Computed values

1. rhombohedral Nd$_{2}$Fe$_{9}$Al$_{8}$ (R-3m): r²SCAN (remark: 4f moments left out; the magnetic order is undecided) net magnetization 0.99 Bohr magnetons per atom
2. Ti2TaSiB2 (Cmcm): r²SCAN crystal density 7.50 g/cm³, signed distance to the hull of all other phases (positive above) 130 meV per atom, atomisation energy per atom 6.52 eV per atom, density of states at the Fermi level 0.38 per eV per atom
3. rhombohedral Sr$_{2}$Mg$_{2}$Sb$_{2}$Te (R-3m), (01-15) surface plane: r²SCAN+rVV10 E$_{surf}$ 0.51 J m⁻²
4. cubic lanthanum metal (La) (I-43m): r²SCAN+rVV10 E$_{f}$ 0.10 eV per atom
5. CrZrO5 (Pnma): r²SCAN mean atomic volume 18.0 Å3/atom
6. monoclinic LiGdCu$_{8}$Mg$_{2}$Si$_{4}$Te$_{4}$Se$_{12}$ (Pm): r²SCAN (remark: the magnetic order is undecided) net magnetization 0.22 Bohr magnetons per atom
7. hexagonal tungstic oxide (WO$_{3}$) (P6cc): r²SCAN E$_{f}$ -2.31 eV per atom; vs experiment: WO3 (distorted ReO3 type): formation enthalpy -200 kcal/mol, or -2.168 eV/atom (298 K)
8. YAl3Te6 (P-31c), (20-21) surface: r²SCAN+rVV10 E$_{surf}$ 0.38 J m⁻²
9. orthorhombic cuprous aluminum tetrabromide (CuAlBr$_{4}$) (Pna2$_{1}$): HSE06 calculated band-gap energy 4.07 eV; vs experiment: CuAlBr4 (P-42c): optical gap 4.39 eV (powder, diffuse reflectance onset)
10. η-phase (Nb$_{3}$Ni$_{2}$Si): PBEsol E$_{f}$ -0.45 eV per atom
11. orthorhombic Nb$_{2}$Ga$_{2}$GeSi (Amm2), (113) surface plane: r²SCAN E$_{surf}$ 1.61 J m⁻²
12. cubic Ba$_{4}$Pt$_{6}$O$_{19}$ (I23): r²SCAN crystal density 8.09 g/cm³, signed distance to the hull of all other phases (positive above) 11 meV per atom, atomisation energy per atom 4.65 eV per atom, density of states at the Fermi level 0.32 per eV per atom
13. orthorhombic LaMoB$_{4}$ (Cmmm), (130) surface plane: r²SCAN+rVV10 E$_{surf}$ 2.40 J m⁻²
14. orthorhombic MnTi$_{2}$O$_{6}$ (Pnnm), V$_{O}$[0], oxygen-rich environment: r²SCAN ΔE$_{f}$ 2.72 eV
15. monoclinic Cu2SiS3 (Cc), (13-3) surface: r²SCAN (remark: may be polar) E$_{surf}$ 0.50 J m⁻²
16. rhombohedral Tl$_{2}$SrO$_{2}$ (R-3m), start: r²SCAN: GW (G0W0 from r²SCAN) calculated band-gap energy 2.64 eV
17. InGa3Te4 (R3m): DD-r²SCANH with spin-orbit coupling calculated band-gap energy 1.06 eV
18. orthorhombic BaMg$_{2}$Pd (Cmcm), (041) surface plane: r²SCAN WF 2.81 eV
19. scheelite-type zirconium orthogermanate: PBEsol crystal density 6.06 g/cm³, signed distance to the hull of all other phases (positive above) -8 meV per atom
20. monoclinic Pd$_{5}$Si$_{2}$ (C2/c), (111) surface plane: r²SCAN (remark: on (111), next to Pd) E$_{a}$(H$_{2}$S* dissociation, r2SCAN) 0.11 eV, final-state energy for H$_{2}$S dissociation onto adjacent sites (r2SCAN) -1.51 eV, TS energy for H$_{2}$S bond scission calculated with the r2SCAN meta-GGA -0.76 eV
21. tetragonal hafnium germanate (HfGeO$_{4}$) (I4$_{1}$/a), H$_{i}$: the study of a defect (r²SCAN, against HSE06's band edges) E$_{f}$(defect) at E$_{F}$ = (E$_{V}$ + E$_{C}$)/2 for the most favorable chemical potentials 1.47 eV
22. NiAl3 (C2/m), (001) surface, no spin: r²SCAN WF 4.39 eV
23. NaAgSnTe2 (Pnma): HSE06 with spin-orbit coupling calculated band-gap energy 0.81 eV
24. rhombohedral TlIn(BO$_{3}$)$_{2}$ (R-3): r²SCAN+rVV10 electron effective mass m* 0.48 m_e